| Crystal | Symmetry | System | Functional | Remark | Result | lab value |
|---|---|---|---|---|---|---|
| anatase TiO2 with 6 Hf for Ti in 8 formula units | - | one quasi-random cell, stress-free, space group C2/m, the ideal anatase cell's axes a ≤ b | LDA | not checked against measurements | unit cell parameter a 3.901 Å; lattice parameter b 3.902 Å; lattice parameter c 10.250 Å; formula-unit volume 39.00 Å^3; max. cell-angle deviation from 90° 0.2 degrees | - |
| WAlB | Cmcm | axes c < a < b | r2SCAN | - | unit-cell parameter a 3.203 Å; lattice parameter b 13.911 Å; lattice parameter c 3.106 Å | a = 3.202, b = 13.906, c = 3.102 Å (single crystal, 293 K, single-crystal diffraction, on the paper's own axes) |
| Pca2_1 HfO<sub>2</sub>:(Al,Si) with 6.25% Al and 3.12% Si on the cation sublattice and 1.56% charge-compensating V_O on the O sublattice | - | stress-free, Hf<sub>29</sub>Al<sub>2</sub>SiO<sub>63</sub> SQS supercell, one configuration | LDA | not checked against measurements | a lattice parameter 5.169 Å; lattice constant b 4.935 Å; lattice constant c 4.978 Å | - |
| YZn<sub>5</sub> | P6/mmm, No. 191 | - | r2SCAN | - | unit-cell parameter a 5.271 Å; lattice parameter c 4.126 Å | a = 5.185, c = 4.382 Å (diffraction) |
| zb-Al<sub>0.75</sub>Sc<sub>0.25</sub>N:Ca,Zr with Ca on 4.17% and Zr on 4.17% of cation sites | - | stress-free, Al<sub>32</sub>Sc<sub>12</sub>Zr<sub>2</sub>Ca<sub>2</sub>N<sub>48</sub> SQS supercell, one configuration | LDA | not checked against measurements | a lattice parameter 4.515 Å | - |
| layered hexagonal (held flat) Ga0.75Sc0.25N with La on 4.17% of the cation sites | - | stress-free, one quasi-random Ga34Sc12La2N48 cell | r2SCAN | not checked against measurements | a lattice parameter 3.454 Å; lattice constant c 4.666 Å | - |
| Mg and W co-doped wurtzite GaN (25% and 8.33% of cation sites, respectively) | - | stress-free, Ga<sub>32</sub>Mg<sub>12</sub>W<sub>4</sub>N<sub>48</sub> SQS supercell, one configuration | PBEsol | not checked against measurements | a lattice parameter 3.257 Å; lattice constant c 5.226 Å | - |
| Mg and Ta co-doped wurtzite GaN (33.3% and 16.7% of cation sites, respectively) | - | stress-free, Ga<sub>24</sub>Mg<sub>16</sub>Ta<sub>8</sub>N<sub>48</sub> SQS supercell, one configuration | PBEsol | not checked against measurements | a lattice parameter 3.306 Å; lattice constant c 5.200 Å | - |
| vacancy-compensated Sr-doped Pca2₁ Hf<sub>0.5</sub>Zr<sub>0.5</sub>O<sub>2</sub>, Sr on 3.12% of cation sites and vacancies on 1.56% of O sites | - | (001) epitaxial film, -2% biaxial strain, alloy modeled by one Zr<sub>16</sub>Hf<sub>15</sub>SrO<sub>63</sub> SQS | r2SCAN | not checked against measurements | a lattice parameter 5.172 Å; lattice constant b 4.956 Å; lattice constant c 5.170 Å | - |
| rock salt AlN with B on 12.5% of the cation sites | - | stress-free, one quasi-random Al42B6N48 cell | r2SCAN | not checked against measurements | a lattice parameter 4.051 Å | - |
| Mg and Si co-doped wurtzite GaN (8.33% and 8.33% of cation sites, respectively) | - | stress-free, Ga<sub>40</sub>Mg<sub>4</sub>Si<sub>4</sub>N<sub>48</sub> SQS supercell, one configuration | HSE06 | not checked against measurements | a lattice parameter 3.177 Å; lattice constant c 5.162 Å | - |
| MoS<sub>2</sub> | P6<sub>3</sub>/mmc, No. 194 | 2H-type stacking | r2SCAN+rVV10 | - | unit-cell parameter a 3.174 Å; lattice parameter c 12.426 Å | - |
| zb-GaN:Ca,Si with Ca on 12.5% and Si on 12.5% of cation sites | - | stress-free, Ga<sub>36</sub>Ca<sub>6</sub>Si<sub>6</sub>N<sub>48</sub> SQS supercell, one configuration | r2SCAN | not checked against measurements | a lattice parameter 4.543 Å | - |
| wurtzite-type Al<sub>0.67</sub>Sc<sub>0.33</sub>N containing Ge at 18.8% of cation sites and charge-balancing cation vacancies at 6.25% of cation sites | - | stress-free, Al<sub>20</sub>Sc<sub>16</sub>Ge<sub>9</sub>N<sub>48</sub> SQS supercell, one configuration | r2SCAN+rVV10 | not checked against measurements | a lattice parameter 3.296 Å; lattice constant c 4.933 Å | - |
| AlN:Ca,V (16.7 and 8.33 cat%, respectively), layered hexagonal structure with the layers fixed flat | - | stress-free, Al<sub>36</sub>Ca<sub>8</sub>V<sub>4</sub>N<sub>48</sub> SQS supercell, one configuration | PBEsol | not checked against measurements | a lattice parameter 3.417 Å; lattice constant c 4.276 Å | - |
| wurtzite-type GaN with lanthanum substituted on 8.33% of the cation sites | - | stress-free, Ga<sub>44</sub>La<sub>4</sub>N<sub>48</sub> SQS supercell, one configuration | HSE06 | not checked against measurements | a lattice parameter 3.257 Å; lattice constant c 5.252 Å | - |